{"formula": "Ti6Ir7Ga16", "sg": "Fm-3m", "case": "neutral Ga vacancy", "xc": "r²SCAN", "total magnetic moment difference (cell with one vacancy minus perfect cell) [μB]": 0.00}
{"formula": "CuGeAs2", "sg": "I-42d, No. 122", "xc": "r2SCAN+rVV10", "bulk modulus B0 [GPa]": 79}
{"formula": "Sc7Al8TaF48", "sg": "P-1, No. 2", "xc": "r²SCAN", "bulk modulus B0 [GPa]": 24}
{"formula": "BiGe2Te4", "sg": "C2/m, No. 12", "xc": "r2SCAN+rVV10", "crystal elongation from the Wulff construction": 1.15, "flatness of the Wulff construction": 1.234, "Wulff area fraction of the main facet family [%]": 28, "Wulff-shape surface energy Σγ_hkl A_hkl/ΣA_hkl [J m⁻²]": 0.30, "energy of formation for a particle 5 nanometres in size [eV atom⁻¹]": 0.034, "ECS sphericity": 0.91}
{"formula": "Bi2WO6 (bismuth tungsten oxide)", "sg": "C2/m, No. 12", "xc": "r²SCAN", "calculated smallest valence-to-conduction band separation at the same k-point [eV]": 2.63}
{"formula": "Cd6FeO8", "sg": "I4/mmm, No. 139", "xc": "r²SCAN", "remark": "the magnetic order is undecided", "net spin moment [Bohr magnetons per atom]": 0.00}
{"formula": "GaAl3N4", "sg": "Pm, No. 6", "xc": "G0W0 with spin-orbit coupling", "calculated bandgap [eV]": 5.52, "measured": "Al0.75Ga0.25N (alloy, wurtzite, P63mc): band gap 5.25 eV (film, 300 K, deep-UV photoluminescence)"}
{"formula": "Rb2SiSeS2", "sg": "C2/m, No. 12", "xc": "r2SCAN+rVV10", "enthalpy of formation [eV atom⁻¹]": -1.26}
{"formula": "defect chalcopyrite zinc aluminum telluride(100) surface", "xc": "HSE06, as a correction to r2SCAN+rVV10", "remark": "about 0.4 eV less on a face of like energy", "ionization energy (HSE06) [eV]": 6.26, "HSE06 electron affinity of the most stable surface [eV]": 3.97}
{"formula": "AgPd3O4", "sg": "Pm-3n, No. 223", "xc": "r²SCAN", "cell volume per atom [Å^3/atom]": 11.8}
{"formula": "Y3Si4", "sg": "Immm, No. 71", "xc": "r²SCAN", "enthalpy of formation [eV atom⁻¹]": -0.80}
{"formula": "zinc metagermanate ilmenite(0001) surface", "xc": "r2SCAN+rVV10", "CBM depth below vacuum (semi-local functional) [eV]": 3.51, "semilocal IP [eV]": 6.73}
{"formula": "Ni2Pd(118) surface", "sg": "I4_1/amd, No. 141", "xc": "r²SCAN", "surface formation energy [J m⁻²]": 1.79}
{"formula": "Al2MoO6", "sg": "P4_2/mnm, No. 136", "xc": "r2SCAN+U", "gravimetric capacity when filled with Li [mAh/g]": 206}
{"formula": "Li12Fe3Sn(HPO4)4(PO4)4", "sg": "P-1", "xc": "r2SCAN+U", "calculated bandgap [eV]": 3.29}
{"formula": "BiScSe", "sg": "P4/nmm", "case": "neutral Sc vacancy, Sc-rich", "xc": "r2SCAN+rVV10", "energy of formation [eV]": 1.62}
{"formula": "KBaPS4", "sg": "Pnma, No. 62", "xc": "r²SCAN", "net spin moment [Bohr magnetons per atom]": 0.00}
{"formula": "La12Ni6O25", "sg": "C222, No. 21", "xc": "r²SCAN", "remark": "with most of the surface rearranged", "crystal elongation from the Wulff construction": 1.06, "flatness of the Wulff construction": 1.06, "Wulff-shape surface energy Σγ_hkl A_hkl/ΣA_hkl [J m⁻²]": 1.126, "energy of formation for a particle 5 nanometres in size [eV atom⁻¹]": -2.803, "ECS sphericity": 0.94}
{"formula": "wurtz-stannite Cu2HgSiS4(110) surface", "xc": "r²SCAN", "surface formation energy [J m⁻²]": 0.26}
{"formula": "beta-LiAg", "sg": "Pm-3m, No. 221", "xc": "r²SCAN", "ρ_calc [g/cc]": 6.14, "atomization energy per atom [eV atom⁻¹]": 2.38, "DOS at EF [per eV per atom]": 0.277, "measured": "density 5.99 g/cm³ (CsCl type)"}
{"formula": "cubic perovskite BaNpO3", "xc": "r2SCAN+rVV10", "net spin moment [Bohr magnetons per atom]": 0.00}
{"formula": "V6CoNi(312) surface", "sg": "Pm-3, No. 200", "case": "nonmagnetic calculation", "xc": "r²SCAN", "work function φ [eV]": 4.02}
{"formula": "Zr2CoCuSn2(10-12) surface", "sg": "P3m1, No. 156", "xc": "r²SCAN", "E_ads of CO (r2SCAN) [eV]": -2.53}
{"formula": "InF3 (indium trifluoride)", "sg": "Cmcm, No. 63", "case": "(110) surface", "xc": "r²SCAN", "ionization potential [eV]": 9.91}
{"formula": "Rh3Cd2Sn(131) surface", "sg": "Cmmm, No. 65", "xc": "r²SCAN", "surface formation energy [J m⁻²]": 1.43}
{"formula": "Bi11Sc12AsO48", "sg": "C2, No. 5", "xc": "r2SCANh", "calculated bandgap [eV]": 2.45}
{"formula": "ZnBe3Te4", "sg": "P-43m, No. 215", "xc": "the study of doping limits (r2SCAN+rVV10, against HSE06's band edges)", "CBM energy minus n-type Fermi-level pinning energy [eV]": 0.81, "p-type dopability limit above the valence band edge [eV]": -0.82}
{"formula": "Sr16TiGe15O48", "sg": "Fm-3m", "case": "(100) surface", "xc": "r²SCAN", "surface formation energy [J m⁻²]": 1.26}
{"formula": "Cd4TeSe3", "sg": "Pmm2, No. 25", "xc": "HSE06", "calculated smallest valence-to-conduction band separation at the same k-point [eV]": 1.28}
{"formula": "RhAu4(231) surface", "sg": "I4/m, No. 87", "xc": "r2SCAN+rVV10", "surface formation energy [J m⁻²]": 1.56}
{"formula": "alpha-lithium metagallate", "sg": "R-3m, No. 166", "xc": "HSE06", "net spin moment [Bohr magnetons per atom]": 0.00}
{"formula": "Zr5Sn3O(10-12) surface", "sg": "P6_3/mcm, No. 193", "xc": "r2SCAN+rVV10", "surface formation energy [J m⁻²]": 1.66}